DFT results

According to r2SCAN, cinnabar HgTe (-3.6% uniaxial strain along [0001]) has a volume of 32.5 Å³ per atom. Experimentally, unstrained HgTe (F-43m) has a volume of 33.50 Å³/atom (diffraction).
At the PBEsol level, CsRbPtH4 (I-4m2) (+1% uniaxial strain along [100]) shows a volume of 22.0 Å³ per atom.
According to HSE06, thortveitite-type In2Ge2O7 (+1.5% shear strain between [001] and [010]) has a computed band gap of 3.89 eV. Measurements on unstrained In2Ge2O7 (C2/m) find a band gap of 4.43 eV.
According to PBEsol, HfZr2N3 (P21/m) has a mean distance from the Zr site to its 6 nearest neighbours of 2.283 Å.
At the HISS level, Ta2Ni2AlIn (P-4m2) shows a computed band gap of 0.34 eV.
According to PBEsol, Nb2TaIrO8 (Imm2) has a volume of 11.5 Å³ per atom.
At the vdW-DF3-opt1 level, BiCN2F (Cmcm) (remark: doubtful: it includes the strain energy of another functional's geometry) shows an energy of formation of -0.59 eV per atom.
At the HSE06 level, Ti2Ir3CuSi4 (P-4m2) shows a computed band gap of 0.00 eV.
According to HSE06, LaCeCu2Si2 (P-3m1) has a computed band gap of 0.00 eV.
At the PBEsol level, Mn2Pt5Co (P3m1) shows an energy of formation of -0.01 eV per atom.
According to mBJ, ZnLa2PbO6 (R-3) has a computed band gap of 2.62 eV.
At the MACE-MPA-0 (machine-learned potential) level, W2Co3Al3 (P4mm) (remark: without LO-TO splitting) shows a top optical phonon of 338 cm⁻¹.
At the r2SCAN level, WCu3 (I4/mmm) shows a density of states within about 0.4 eV of the Fermi level of 0.567 states/eV per atom.
According to HSE06@PBE, CsLuCl2Br2 (R3m) has a computed smallest direct gap of 5.902 eV.
According to LDA, a two-dimensional structure of HfZrTi2Se8 (+1% uniaxial strain in its plane, at right angles to a shortest lattice vector, other dimensions held) has a computed band gap of 0.00 eV.
At the r2SCAN level, K4Na2SbBi (P-6m2) shows a hole mass (harmonic mean over directions) of 0.510 m_e, a shear modulus (Hill average) of 10.18 GPa, a Young's modulus (Hill average) of 24.93 GPa, an elastic constant C11 of 32.68 GPa and an elastic constant C12 of 8.92 GPa.
According to evGW0@r2SCAN, HfPt2S6 (P-31m) has a computed band gap of 2.16 eV.
According to PBEsol, Hf2TiSi2 (C2/m) has a volume of 17.0 Å³ per atom.
At the PET-OMat-S (machine-learned potential) level, HfTaO4 (P-421m) (remark: without LO-TO splitting) shows a top optical phonon of 637 cm⁻¹.
At the rev-vdW-DF2 level, Ge2S2SeTe (Pm) (+0.5% biaxial strain in the (100) plane) shows a density of states within about 0.2 eV of the Fermi level of 0.324 states/eV per atom, an energy relative to the unstrained cell of 0.389 meV/atom and a mean in-plane stress, positive in tension of 0.661 GPa.
At the PBEsol level, Zr2Ta2C3 (C2/m) (+1.5% shear strain between [001] and [010]) shows a density of states within about 0.2 eV of the Fermi level of 0.288 states/eV per atom, an energy relative to the unstrained cell of 1.543 meV/atom and a shear stress of 2.461 GPa.
At the PET-MAD-S 1.6+D3(BJ) (machine-learned potential) level, C20H12As4S4 (C2/c) shows a shear modulus (Hill average) of 5.50 GPa, a Young's modulus (Hill average) of 14.04 GPa and a Poisson's ratio (Hill average) of 0.276.
According to PBEsol, Cd2Sn2PSb3 (C2) has an energy of formation of 0.00 eV per atom.
At the r2SCAN level, Si7Ge2Sn5 (R3m) (at 1 GPa) shows a volume of 25.1 Å³ per atom.